First-principles data

trigonal Ac2TeSe2 (P-3m1, No. 164); r2SCAN+rVV10; DOS effective mass md* of the conduction band 0.96 m0; effective conduction band density of states (300 K) 2.3e+19 cm^-3; gap to the next-higher conduction band 1.08 eV; valence-band hole effective mass 0.54 m0; valence-band density-of-states effective mass 0.51 m0; Nv at 300 K 9.2e+18 cm^-3
monoclinic C10H9BrO3 (P21, No. 4); r2SCAN+rVV10; DOS effective mass md* of the conduction band 1.8 m0; effective conduction band density of states (300 K) 5.9e+19 cm^-3; gap to the next-higher conduction band 0.23 eV; valence-band hole effective mass 8.0 m0; valence-band density-of-states effective mass 8.6 m0; Nv at 300 K 6.4e+20 cm^-3
trigonal SrGeSeO6 (P312, No. 149); r²SCAN; DOS effective mass md* of the conduction band 0.60 m0; effective conduction band density of states (300 K) 1.2e+19 cm^-3; gap to the next-higher conduction band 3.01 eV; valence-band hole effective mass 8.0 m0; valence-band density-of-states effective mass 21 m0; Nv at 300 K 2.4e+21 cm^-3
triclinic C2H9N4NaO3S (P-1, No. 2); r2SCAN+rVV10; DOS effective mass md* of the conduction band 8.2 m0; effective conduction band density of states (300 K) 5.9e+20 cm^-3; gap to the next-higher conduction band 0.25 eV; valence-band hole effective mass 6.5 m0; valence-band density-of-states effective mass 13 m0; Nv at 300 K 1.2e+21 cm^-3
tetragonal TbBi2O4I (P4/mmm, No. 123); r²SCAN; DOS effective mass md* of the conduction band 0.26 m0; effective conduction band density of states (300 K) 3.2e+18 cm^-3; gap to the next-higher conduction band 1.71 eV; valence-band hole effective mass 0.77 m0; valence-band density-of-states effective mass 3.3 m0; Nv at 300 K 1.5e+20 cm^-3
monoclinic germanium(II) sulfide (P21/m, No. 11); r2SCAN+rVV10; DOS effective mass md* of the conduction band 0.28 m0; effective conduction band density of states (300 K) 3.7e+18 cm^-3; gap to the next-higher conduction band 1.19 eV; valence-band hole effective mass 0.22 m0; valence-band density-of-states effective mass 0.38 m0; Nv at 300 K 5.8e+18 cm^-3; vs experimental value: GeS (orthorhombic layered, Pnma): hole mass 1.59 m_e (along b, 77 K, ARPES)
orthorhombic lithium lutetium orthosilicate (Pnma, No. 62); r²SCAN; DOS effective mass md* of the conduction band 0.52 m0; effective conduction band density of states (300 K) 9.4e+18 cm^-3; gap to the next-higher conduction band 0.92 eV; valence-band hole effective mass 2.9 m0; valence-band density-of-states effective mass 3.5 m0; Nv at 300 K 1.6e+20 cm^-3
Cd2V2O7 (P-1); r²SCAN; DOS effective mass md* of the conduction band 12 m0; effective conduction band density of states (300 K) 1e+21 cm^-3; gap to the next-higher conduction band 0.01 eV; valence-band hole effective mass 6.0 m0; valence-band density-of-states effective mass 9.5 m0; Nv at 300 K 7.4e+20 cm^-3
GaSiTe3 (C2/m); r2SCAN+rVV10; DOS effective mass md* of the conduction band 0.85 m0; effective conduction band density of states (300 K) 2e+19 cm^-3; gap to the next-higher conduction band 0.44 eV; valence-band hole effective mass 0.70 m0; valence-band density-of-states effective mass 2.7 m0; Nv at 300 K 1.1e+20 cm^-3
SrScSi4N7 (P63mc); r²SCAN; DOS effective mass md* of the conduction band 1.2 m0; effective conduction band density of states (300 K) 3.4e+19 cm^-3; gap to the next-higher conduction band 0.04 eV; valence-band hole effective mass 1.9 m0; valence-band density-of-states effective mass 5.6 m0; Nv at 300 K 3.3e+20 cm^-3
triclinic C26H34N2O4 (P1, No. 1); r2SCAN+rVV10; DOS effective mass md* of the conduction band 12 m0; effective conduction band density of states (300 K) 1.1e+21 cm^-3; gap to the next-higher conduction band 0.03 eV; valence-band hole effective mass 28 m0; valence-band density-of-states effective mass 16 m0; Nv at 300 K 1.6e+21 cm^-3
CaFeP4O12 (C2/c); r2SCAN+U; DOS effective mass md* of the conduction band 25 m0; effective conduction band density of states (300 K) 3.2e+21 cm^-3; gap to the next-higher conduction band in the same spin channel 0.03 eV; valence-band density-of-states effective mass 28 m0; Nv at 300 K 3.7e+21 cm^-3; E(VB) − E(VB−1) in the spin channel of the valence-band maximum 1.49 eV
monoclinic C10H15N3O2 (P2/c, No. 13); r2SCAN+rVV10; DOS effective mass md* of the conduction band 11 m0; effective conduction band density of states (300 K) 8.7e+20 cm^-3; gap to the next-higher conduction band 0.00 eV; valence-band hole effective mass 2.8 m0; valence-band density-of-states effective mass 4.6 m0; Nv at 300 K 2.5e+20 cm^-3
monoclinic K2LiPuBr6 (P21/c, No. 14); r2SCAN+rVV10; DOS effective mass md* of the conduction band 17 m0; effective conduction band density of states (300 K) 1.7e+21 cm^-3; gap to the next-higher conduction band in the same spin channel 0.00 eV; energy separation to the opposite-spin conduction band minimum 1.67 eV; valence-band density-of-states effective mass 24 m0; Nv at 300 K 3e+21 cm^-3
monoclinic Na2CoPdO4 (P2/m, No. 10); r2SCAN+U; DOS effective mass md* of the conduction band 0.74 m0; effective conduction band density of states (300 K) 1.6e+19 cm^-3; gap to the next-higher conduction band in the same spin channel 1.02 eV; energy separation to the opposite-spin conduction band minimum 0.37 eV; valence-band hole effective mass 2.2 m0; valence-band density-of-states effective mass 2.2 m0
cubic trizinc diphosphide (Ia-3, No. 206); r²SCAN; DOS effective mass md* of the conduction band 0.70 m0; effective conduction band density of states (300 K) 1.5e+19 cm^-3; gap to the next-higher conduction band 0.00 eV; valence-band hole effective mass 0.42 m0; valence-band density-of-states effective mass 1.4 m0; Nv at 300 K 4.1e+19 cm^-3
orthorhombic thallium cobalt trichloride (Pbca, No. 61); r2SCAN+U; DOS effective mass md* of the conduction band 22 m0; effective conduction band density of states (300 K) 2.6e+21 cm^-3; gap to the next-higher conduction band in the same spin channel 0.00 eV; valence-band hole effective mass 3.8 m0; valence-band density-of-states effective mass 6.8 m0; Nv at 300 K 4.5e+20 cm^-3
rhombohedral Li4ScPu3Se8 (R-3m, No. 166); r²SCAN; DOS effective mass md* of the conduction band 16 m0; effective conduction band density of states (300 K) 1.6e+21 cm^-3; gap to the next-higher conduction band in the same spin channel 0.00 eV; energy separation to the opposite-spin conduction band minimum 0.55 eV; valence-band hole effective mass 45 m0; valence-band density-of-states effective mass 18 m0
monoclinic NaNiZr2F11 (C2/m, No. 12); r2SCAN+U; DOS effective mass md* of the conduction band 28 m0; effective conduction band density of states (300 K) 3.8e+21 cm^-3; gap to the next-higher conduction band in the same spin channel 0.04 eV; valence-band hole effective mass 21 m0; valence-band density-of-states effective mass 16 m0; Nv at 300 K 1.7e+21 cm^-3
trigonal NaBaNpBr6 (P-31c, No. 163); r2SCAN+rVV10; DOS effective mass md* of the conduction band 17 m0; effective conduction band density of states (300 K) 1.8e+21 cm^-3; gap to the next-higher conduction band in the same spin channel 0.00 eV; energy separation to the opposite-spin conduction band minimum 0.79 eV; valence-band density-of-states effective mass 9.7 m0; Nv at 300 K 7.6e+20 cm^-3
monoclinic CsK2ScF6 (P21/c, No. 14); r²SCAN; DOS effective mass md* of the conduction band 0.61 m0; effective conduction band density of states (300 K) 1.2e+19 cm^-3; gap to the next-higher conduction band 0.66 eV; valence-band hole effective mass 22 m0; valence-band density-of-states effective mass 20 m0; Nv at 300 K 2.3e+21 cm^-3
Fr2BaAm2O7 (I4/mmm); r²SCAN; DOS effective mass md* of the conduction band 20 m0; effective conduction band density of states (300 K) 2.3e+21 cm^-3; gap to the next-higher conduction band in the same spin channel 0.00 eV; valence-band hole effective mass 4.6 m0; valence-band density-of-states effective mass 9.6 m0; Nv at 300 K 7.4e+20 cm^-3
La2ZnS4 (Pnma); r2SCAN+rVV10; DOS effective mass md* of the conduction band 2.7 m0; effective conduction band density of states (300 K) 1.1e+20 cm^-3; gap to the next-higher conduction band 0.00 eV; valence-band hole effective mass 2.0 m0; valence-band density-of-states effective mass 2.6 m0; Nv at 300 K 1.1e+20 cm^-3
Na2Sb(SO4)F3 (Cmce); r²SCAN; DOS effective mass md* of the conduction band 4.3 m0; effective conduction band density of states (300 K) 2.2e+20 cm^-3; gap to the next-higher conduction band 0.00 eV; valence-band hole effective mass 9.2 m0; valence-band density-of-states effective mass 7.1 m0; Nv at 300 K 4.8e+20 cm^-3
orthorhombic Cs3KH4 (Cmmm, No. 65); r2SCAN+rVV10; DOS effective mass md* of the conduction band 0.51 m0; effective conduction band density of states (300 K) 9.1e+18 cm^-3; gap to the next-higher conduction band 0.20 eV; valence-band hole effective mass 0.82 m0; valence-band density-of-states effective mass 1.1 m0; Nv at 300 K 3.1e+19 cm^-3
C8H7NO4S (P-1); r2SCAN+rVV10; DOS effective mass md* of the conduction band 8.3 m0; effective conduction band density of states (300 K) 6e+20 cm^-3; gap to the next-higher conduction band 0.03 eV; valence-band hole effective mass 5.0 m0; valence-band density-of-states effective mass 6.1 m0; Nv at 300 K 3.7e+20 cm^-3
trigonal RbSnVCl6 (P312, No. 149); r2SCAN+U+rVV10; DOS effective mass md* of the conduction band 4.5 m0; effective conduction band density of states (300 K) 2.4e+20 cm^-3; gap to the next-higher conduction band in the same spin channel 1.53 eV; energy separation to the opposite-spin conduction band minimum 1.47 eV; valence-band hole effective mass 2.4 m0; valence-band density-of-states effective mass 2.8 m0
KLuGeS3 (P21/m); r2SCAN+rVV10; DOS effective mass md* of the conduction band 1.9 m0; effective conduction band density of states (300 K) 6.6e+19 cm^-3; gap to the next-higher conduction band 0.73 eV; valence-band hole effective mass 0.97 m0; valence-band density-of-states effective mass 3.0 m0; Nv at 300 K 1.3e+20 cm^-3
triclinic C20H32O2Si4 (P-1, No. 2); r2SCAN+rVV10; DOS effective mass md* of the conduction band 9.6 m0; effective conduction band density of states (300 K) 7.5e+20 cm^-3; gap to the next-higher conduction band 0.22 eV; valence-band hole effective mass 7.4 m0; valence-band density-of-states effective mass 6.8 m0; Nv at 300 K 4.5e+20 cm^-3
trigonal TlNpNbO6 (P-31c, No. 163); r²SCAN; DOS effective mass md* of the conduction band 9.7 m0; effective conduction band density of states (300 K) 7.5e+20 cm^-3; gap to the next-higher conduction band in the same spin channel 0.00 eV; energy separation to the opposite-spin conduction band minimum 0.18 eV; valence-band hole effective mass 3.1 m0; valence-band density-of-states effective mass 1.9 m0
tetragonal K4Ni3F10 (I4/mmm, No. 139); r2SCAN+U; DOS effective mass md* of the conduction band 5.9 m0; effective conduction band density of states (300 K) 3.6e+20 cm^-3; gap to the next-higher conduction band in the same spin channel 0.01 eV; valence-band hole effective mass 43 m0; valence-band density-of-states effective mass 26 m0; Nv at 300 K 3.4e+21 cm^-3
cubic cesium tribromogermanate; r2SCAN+rVV10; DOS effective mass md* of the conduction band 0.76 m0; effective conduction band density of states (300 K) 1.7e+19 cm^-3; gap to the next-higher conduction band 0.00 eV; valence-band hole effective mass 0.061 m0; valence-band density-of-states effective mass 0.055 m0; Nv at 300 K 3.2e+17 cm^-3